HSE06@PBE gives stannic oxide (P3_121, #152) a theoretical energy gap of 3.33 eV. When SnO2 (P42/mnm) is measured, the band gap is 3.6 eV (n-type).
GFN1-xTB (tight binding) gives NbWS3Se (P3m1, #156) a D(E) averaged from about 0.4 eV below to about 0.4 eV above EF of 0.534 states/eV per atom.
GGA-PBE predicts that the (100) surface of MnP-type NiSi (Pnma) (7.8 Å film) has a γ_surf of 2.08 J m⁻².
r²SCAN gives a neutral vacant aluminum site (VAl) (site 1 of 2) in ordered In0.5Al0.5P (P3m1, #156) (supercell of 32 atoms) (remark: doubtful: the moment doesn't fit the electron count, so bands are partly filled on this k-mesh) a theoretical widest DOS gap near the Fermi level EF of 1.257 eV and a theoretical HOMO-LUMO gap of 0.000 eV. As measured, In0.5Al0.5P (zincblende random alloy, F-43m) has a smallest direct gap of 2.6 eV (film, low-temperature optical absorption).
GGA-PBEsol gives a tungsten substitutional on titanium (WTi) in ordered Hf0.5Ti0.5N (Pmmn, #59) (site fraction 1/8) a substitutional energy of 3.47 eV.
GGA-PBEsol gives the (001) surface of Cu2Sb (P4/nmm) (18.5 Å film) a theoretical energy gap of 0.00 eV. When bulk Cu2Sb (P4/nmm) is measured, the band gap is 0 eV (a metal, no gap).
AM05 predicts that YRu2P2(100) (I4/mmm, #139) (4.0 Å thin film) (remark: doubtful: it includes the strain energy of another functional's geometry) has a γ_surf of 2.26 J m⁻².
PBE+D3(BJ) predicts that ordered Mg0.5Zn0.5Br2 (C2/m, #12) (remark: without LO-TO splitting) has a highest optical phonon frequency at Γ of 281 cm⁻¹.
SevenNet-0 (machine-learned potential) predicts that Fe3Cu3Al2 (R-3m, #166) has a bulk modulus K of 133 GPa.
SevenNet-l3i5 (machine-learned potential) gives orthorhombic lanthanum scandate(100) (8.6 Å thin film) a γ_surf of 1.00 J m⁻².
r²SCAN predicts that a phosphorus substitutional on sulfur (PS) in O3-type sodium chromium disulfide (R-3m, #166) (site fraction 1/14) has an a of 3.595 Å, a c of 19.22 Å, an average of the 3 shortest interatomic distances from the doping site of 2.358 Å and a change in cell volume per atom of 0.383 %.
MACE-MPA-0 (machine-learned potential) gives HfSn2GeO8 (P2/m) a bulk modulus K of 187 GPa.
HSE06@PBE gives calcite-type AlBO3 (R-3c) a theoretical widest DOS gap near the Fermi level EF of 8.014 eV and a theoretical HOMO-LUMO gap of 8.014 eV.
r²SCAN gives Cd substituting for Ag in Heusler LiAg2Sn (Fm-3m) (25% Cd) a D(E) averaged from about 0.4 eV below to about 0.4 eV above EF of 0.203 states/eV per atom.
GGA-PBE predicts that tin(IV) sulfide (Fd-3m, #227) has a theoretical Eg^dir of 1.294 eV. Experimentally, SnS2 (P-3m1) has a smallest direct gap of 2.88 eV (optical measurement).
PW91 gives a gallium substitutional on magnesium (GaMg) (site 1 of 3) in Mg5Zn2O7 (I4/mmm, #139) (10% Ga doping) (remark: doubtful) a total spin magnetic moment of the cell of 0.114 Bohr magnetons and a largest single-site spin moment (m_max) of 0.045 Bohr magnetons.